Calculated properties

Q: What does r2SCAN+D4 give for orthorhombic CePt [Cmcm, #63]?
A: The lattice constant a is 3.880 angstrom, the lattice constant b is 11.144 angstrom and the c-axis lattice parameter is 4.412 angstrom.
In experiments on it, a = 3.884, b = 10.845, c = 4.516 Å (diffraction, on the paper's own axes).

Task: estimate the r²SCAN result for tephroite (Mn2SiO4).
Answer: formation energy from the elements -2.42 eV per atom
Experimentally, it has a formation enthalpy of -1730.5 kJ/mol (298 K).

Task: estimate the rev-vdW-DF2 result for YAuGe [P63mc].
Answer: cell volume per atom 20.8 Å³ per atom
Experiment gives it a volume of 20.52 Å³/atom (diffraction).

Task: estimate the revPBE result for 1T-GeI2 (remark: it relaxed far from the starting structure).
Answer: lattice constant a 4.369 angstrom and c-axis lattice parameter 9.598 angstrom
In experiments on it, a = 4.249 Å (CdI2 type).

Task: estimate the G₀W₀@r2SCAN, plus r2SCAN's shift by spin-orbit coupling result for triclinic AgPd(IO3)3 [P-1, #2] (at the r2SCAN geometry).
Answer: calculated electronic band gap 3.43 eV

Q: What does an optimally tuned hybrid with spin-orbit coupling give for orthorhombic Ag2WO4 [Pnn2, #34] (HSE06-optimized structure)?
A: The calculated electronic band gap is 4.69 eV.
In the lab, it shows an optical gap of 3.22 eV (at an unstated temperature, on a commercial sample).

Q: What does PBE+D3 give for Co2B [I4/mcm]?
A: The cell volume per atom is 8.4 Å³ per atom.
As measured, it has a volume of 8.85 Å³/atom (diffraction).

Task: estimate the B3LYP result for scheelite CaWO4.
Answer: high-frequency dielectric constant ε∞ 3.36
When it is measured, the electronic permittivity is 3.75 (scheelite, along c).

Q: What does r2SCAN+D3 give for orthorhombic CaBi2 [Cmcm, #63]?
A: The longitudinal sound velocity is 2.89 km/s, the transverse sound velocity vt is 1.55 km/s and the Debye temperature (ΘD) is 164 K.
Measurements on it find a Debye temperature of 157 K (orthorhombic ZrSi2 type, single crystal, calorimetric, low-temperature specific heat in 500 Oe).

Task: estimate the r2SCAN+U+rVV10 with independent particles and r2SCAN+U+rVV10's gap result for tetragonal Sr2CuO2Br2 [I4/mmm, #139] (cell and atomic positions from r²SCAN+U+rVV10) (remark: at long wavelengths).
Answer: refractive index 2.15 and birefringence δ 0.220

Q: What does rev-vdW-DF2 give for α-PbAlO(BO3)?
A: The formation energy from the elements is -2.46 eV per atom.

Q: What does LAK give for CsCl-type LuIr?
A: The cell volume per atom is 19.4 Å³ per atom.
Measurements on it find a volume of 18.46 Å³/atom (diffraction).

Task: estimate the r2SCAN+rVV10 result for perovskite RbMnF3.
Answer: spin magnetic moment of Mn 4.21 μB

Q: What does r2SCAN+rVV10 give for rhombohedral S?
A: The longitudinal sound velocity is 3.38 km/s, the transverse sound velocity vt is 2.02 km/s and the Debye temperature (ΘD) is 226 K.
In the lab, S (orthorhombic, Fddd) shows a Debye temperature of 165 K (0 to 10 K, calorimetric).

Task: estimate the GGA-PBEsol result for CuAl2-type Zr2Ni.
Answer: lattice constant a 6.430 angstrom and c-axis lattice parameter 5.138 angstrom
In the lab, it shows a = 6.487, c = 5.266 Å (diffraction).

Q: What does r2SCAN+D3 give for AlTi4N3 [P63/mmc]?
A: The G (polycrystalline average) is 170 GPa, the polycrystalline elastic modulus E is 405 GPa, the orientation-averaged Poisson's ratio is 0.193, the second-order elastic constant C11 is 450 GPa, the second-order elastic constant C12 is 111 GPa and the second-order elastic constant C13 is 113 GPa.
As measured, it has a shear modulus of 127 GPa, a Young's modulus of 310 GPa and a Poisson's ratio of 0.22 (polycrystal, 295 K, ultrasonic pulse-echo).

Task: estimate the an optimally tuned hybrid with spin-orbit coupling result for wulfenite (PbMoO4) [I41/a] (on the r2SCAN structure).
Answer: calculated electronic band gap 3.96 eV

Task: estimate the r²SCAN result for klockmannite CuSe [P63/mmc, #194].
Answer: lattice constant a 3.991 angstrom and c-axis lattice parameter 17.355 angstrom
Experimentally, it has a = 3.939, c = 17.25 Å (α, klockmannite, sub-cell, X-ray diffraction).

Task: estimate the revPBE+D3 result for tetragonal BiOI.
Answer: lattice constant a 3.999 angstrom and c-axis lattice parameter 8.955 angstrom
Experimentally, it has a = 3.996 Å (powder).

Q: What does LDA give for fcc Al?
A: The second-order elastic constant C33 is 124 GPa, the second-order elastic constant C44 is 36.6 GPa and the second-order elastic constant C66 is 36.6 GPa.
Experimentally, it has a C44 of 28.2 GPa (fcc, single crystal).

Q: What does GGA-PBEsol give for orthorhombic Mg2Cu [Fddd, #70]?
A: The cell volume per atom is 17.6 Å³ per atom.
As measured, it has a volume of 18.22 Å³/atom (diffraction).

Q: What does RPBE give for TmPO4 [I41/amd]?
A: The second-order elastic constant C33 is 346 GPa, the second-order elastic constant C44 is 70.9 GPa and the second-order elastic constant C66 is 22.2 GPa.
Measurements on it find a C44 of 67 GPa (zircon, earlier measurement) and a C66 of 16 GPa (zircon, earlier measurement).

Q: What does rVV10 give for zincblende InSb?
A: The lattice constant a is 6.659 angstrom.
In the lab, it shows a = 6.479 Å (zincblende).

Q: What does B3LYP give for C14 TiMn2?
A: The cell volume per atom is 16.0 Å³ per atom.
In experiments on it, the volume is 13.27 Å³/atom (diffraction).

Q: What does r2SCAN+D3 give for alpha-Sc?
A: The lattice constant a is 3.265 angstrom and the c-axis lattice parameter is 5.294 angstrom.
Experimentally, it has a = 3.309, c = 5.268 Å (hcp).

Q: What does GGA-PBEsol give for orthorhombic Be2(BO3)(OH) [Pbca, #61]?
A: The static dielectric constant ε0 is 4.9.

Q: What does BLYP give for rutile GeO2 [P42/mnm, #136]?
A: The formation energy from the elements is -1.50 eV per atom.
As measured, GeO2 (P42/mnm) has a formation enthalpy of -580.1 kJ/mol (298.15 K).

Task: estimate the vdW-DF2 result for VMoO5 [P4/n].
Answer: cell volume per atom 14.8 Å³ per atom
As measured, VMoO5 (P4/n) has a volume of 13.30 Å³/atom (diffraction).

Q: What does AM05 give for C40 VSi2?
A: The total magnetic moment per atom is 0.00 Bohr magnetons per atom.

Q: What does r2SCAN with independent particles and HSE06's gap, at long wavelengths give for scheelite-type CaMoO4 [I41/a, #88] (at the r2SCAN geometry)?
A: The refractive index is 2.06 and the birefringence δ is 0.0613.
In the lab, it shows a refractive index of 1.974 (powellite, tetragonal, at 589 nm) and a size of the birefringence of 0.011 (powellite, at 589 nm).

Task: estimate the r²SCAN result for griceite (LiF).
Answer: bulk modulus B0 78 GPa
In the lab, LiF (Fm-3m) shows a bulk modulus of 67.1 GPa (rocksalt, 293 K).

Task: estimate the HSE06+D3 result for wurtzite BeO [P63mc, #186].
Answer: calculated minimum direct band gap 9.89 eV
In experiments on it, the band gap is 10.59 eV (ground-state structure, not zinc-blende; at Γ).